Computed values

## Si7Sn (I-42m, No. 121)
r²SCAN results
min. optical phonon freq. at Γ (imag. as negative): 117.4 cm^-1
average lattice thermal conductivity at 300 K: 42.51 W/mK
phonon thermal conductivity perpendicular to the c-axis at 300 K: 44.37 W/mK
κ_L,c(300 K): 38.79 W/mK
isotropic average of the lattice thermal conductivity tensor at 300 K in the absence of isotopic disorder: 46.39 W/mK

## MgPt6Ga (P4/mmm)
OFR2 results
D(E) averaged from about 0.2 eV below to about 0.2 eV above E_F: 0.685 states/eV per atom

## InAl3N3As (Pm)
r²SCAN results
cell volume per atom: 14.1 Å³/atom

## β-TeO3, (10-10) plane strained biaxially by -0.8%
GGA-PBEsol results
remark: without LO-TO splitting
maximum zone-center phonon frequency (no LO-TO splitting): 795 cm^-1

## BiNbO4 (I41/a)
r²SCAN results
cell volume per atom: 13.4 Å³/atom
observed: BiNbO4 (P-1): volume 13.55 Å³/atom (diffraction)

## AlIn2ScN4 (R3m, No. 160)
GW (G0W0@PBEsol) results
calculated bandgap energy: 2.50 eV

## SiGe5N8 (Cc, No. 9)
HSE06 results
E_form: -0.27 eV/atom

## Be2SSe (P-4m2, No. 115), +0.8% uniaxial strain parallel to [110]
HSE06 results
calculated bandgap energy: 3.43 eV

## ZnCdRb2P2 (P-6m2, No. 187)
LDA results
calculated direct gap E_g,dir: 0.146 eV

## Mg2GeO4 (Fd-3m), at 6 GPa
HSE06@PBE results
calculated direct gap E_g,dir: 5.402 eV
observed: Mg2GeO4 (spinel, Fd-3m): optical gap 5.1 eV (film, spectroscopic ellipsometry)

## SnGeO4 (Pmmm, No. 47), +1.5% uniaxial strain parallel to [100]
r²SCAN results
ΔE vs. the undeformed cell: 2.606 meV/atom
tension-positive uniaxial stress: 5.116 GPa

## GeSSe (I2_12_12_1, No. 24)
r²SCAN results
G_VRH: 14.90 GPa
Hill Young's modulus E_H: 36.53 GPa
Hill-averaged Poisson ratio: 0.226
polycrystalline longitudinal sound velocity: 3.290 km s⁻¹
speed of sound (shear waves, polycrystal): 1.958 km s⁻¹

## TiSiO4 (I-4, No. 82)
HSE06 results
calculated bandgap energy: 5.93 eV

## Co4WMoTi6 (I4/mmm, No. 139)
LDA results
remark: doubtful: it includes the strain energy of another functional's geometry
E_form: -0.31 eV/atom

## Sb2Se3 (P2_1/m, No. 11)
HSE06 results
calculated bandgap energy: 0.57 eV
observed: Sb2Se3 (phase not stated): band gap 1.2 eV (direct, approximate value)

## RhTa5 (C2/m, No. 12)
PBEsol+DMFT results
largest lasting magnetic moment of any d shell in the paramagnetic regime: 0.000 μB
maximum equal-time d-shell moment: 1.272 μB
quasiparticle mass enhancement: 1.012

## HgHfCl6 (R-3), +3% uniaxial strain along [0001]
HSE06 results
calculated direct gap E_g,dir: 3.334 eV

## ScInCu2Se3S (P1, No. 1), constrained to the Cu2InAlSe3S lattice
r²SCAN results
remark: without LO-TO splitting
maximum zone-center phonon frequency (no LO-TO splitting): 375 cm^-1

## BiNbTa4 (Amm2, No. 38)
HSE06 results
calculated bandgap energy: 0.00 eV

## AlIn3P3Sb (R3m, No. 160), shear strain of +3.38% between the [0001] and [11-20] directions
BEEF-vdW results
remark: without LO-TO splitting
maximum zone-center phonon frequency (no LO-TO splitting): 326 cm^-1

## BaAs2 (P2_1/m, No. 11)
r²SCAN results
D(E) averaged from about 0.2 eV below to about 0.2 eV above E_F: 0.188 states/eV per atom

## CuCNTe (R3m, No. 160)
GGA-PBEsol results
K_0: 42 GPa

## Cs3SO4F (P-43m, No. 215)
r²SCAN results
remark: doubtful
hole effective mass (harmonic mean over directions): 2.942 mₑ

## Mg4CdSTe4 (Imm2, No. 44)
r²SCAN results
highest Γ-point phonon frequency of the simulation cell: 339.8 cm^-1

## Cu2Te2Se (R-3m, No. 166)
LDA results
D(E) averaged from about 0.2 eV below to about 0.2 eV above E_F: 0.503 states/eV per atom

## BaAuIn3 (I4mm)
optPBE-vdW results
min. optical phonon freq. at Γ (imag. as negative): 38.11 cm^-1

## Zn2Co2Ge (P-3m1, No. 164)
TPSS results
remark: doubtful: it includes the strain energy of another functional's geometry
E_form: -0.07 eV/atom

## ScSbNi2O6 (R3, No. 146)
PBEsol+DMFT results
remark: not the ground state
largest lasting magnetic moment of any d shell in the paramagnetic regime: 1.887 μB
maximum equal-time d-shell moment: 1.921 μB

## Ga5In3P2As6 (R3m, No. 160), (0001) plane strained biaxially by +1.6%
GGA-PBEsol results
min. optical phonon freq. at Γ (imag. as negative): 26.29 cm^-1

## LuAuGe (P63mc), -2% uniaxial strain along [1-100]
HSE06 results
calculated bandgap energy: 0.00 eV

## RuRh (P-6m2)
GGA-PBEsol results
single-crystal elastic constant C13: 194.4 GPa
single-crystal elastic constant C33: 618.8 GPa
single-crystal elastic constant C44: 119.8 GPa
Hill-averaged Poisson ratio: 0.290
polycrystalline longitudinal sound velocity: 6.511 km s⁻¹
speed of sound (shear waves, polycrystal): 3.540 km s⁻¹

## ZnLuLaCa (I4/mmm, No. 139)
GGA-PBEsol results
D(E) averaged from about 0.2 eV below to about 0.2 eV above E_F: 1.141 states/eV per atom
G_VRH: 22.03 GPa
Hill Young's modulus E_H: 54.36 GPa
single-crystal elastic constant C11: 68.04 GPa
single-crystal elastic constant C12: 22.78 GPa
single-crystal elastic constant C13: 21.16 GPa